Formula & Space group & Method & Result & measured \\
\hline
YSi$_{2}$ (yttrium disilicide) & P6/mmm & revPBE+D3 & cell parameter a 4.031 Å; unit-cell edge length c 3.849 Å & a = 3.85, c = 4.14 Å (AlB2 type) \\
Ge (germanium) & - & HSE06 & cell parameter a 5.682 Å & a = 5.65 Å (experimental reference value) \\
tetragonal lead tungstate & - & PBE & cell parameter a 5.539 Å; unit-cell edge length c 12.268 Å & a = 5.468, c = 12.064 Å (powder X-ray diffraction) \\
KF (potassium fluoride) & Fm$\bar{3}$m & revPBE+D3 & cell parameter a 5.410 Å & a = 5.33 Å \\